DFT results

## SnTeSe in P21/m
rev-vdW-DF2 results
energy of formation: -0.23 eV per atom

## Ba3HfSe5 in P-62m, no. 189
r²SCAN results
energy of formation: -1.90 eV per atom

## Sc2Ge2Te5 in C2/m, no. 12
r2SCAN+rVV10 results
energy of formation: -0.78 eV per atom

## Zr2Ta2Mn3 in P3m1, no. 156
r²SCAN results
energy of formation: -0.01 eV per atom

## BaLa3O3 in P4/nmm
r²SCAN results
energy of formation: -2.49 eV per atom

## CsCoO2 in C2/c
r2SCAN+U results
energy of formation: -1.35 eV per atom

## Al2Se3 in P2/m, no. 10
r2SCAN+rVV10 results
energy of formation: -0.93 eV per atom
experimental value: Al2Se3 (Cc): formation enthalpy -566.8 kJ/mol, or -1.175 eV/atom (powder, 298 K, tabulated standard enthalpy of formation)

## Sc3HfH8 in R-3m, no. 166
r²SCAN results
energy of formation: -0.71 eV per atom

## HfTa2W4 in R-3m, no. 166
PBEsol results
energy of formation: -0.04 eV per atom

## V5Ni in Cmmm, no. 65
r²SCAN results
energy of formation: -0.07 eV per atom

## CaFeAl2 in Cmcm, no. 63
r²SCAN results
energy of formation: -0.13 eV per atom

## Ga6Se in P-3m1, no. 164
r²SCAN results
energy of formation: -0.07 eV per atom

## Mn4NiIr in P4/mmm, no. 123
r²SCAN results
energy of formation: -0.28 eV per atom

## Co2As2O7 in P1, no. 1
r2SCAN+U results
energy of formation: -1.42 eV per atom

## Mn2PdBi2 in P3m1, no. 156
r2SCAN+rVV10 results
energy of formation: -0.09 eV per atom

## CuGaGeP3 in P-1, no. 2
r2SCAN+rVV10 results
energy of formation: -0.23 eV per atom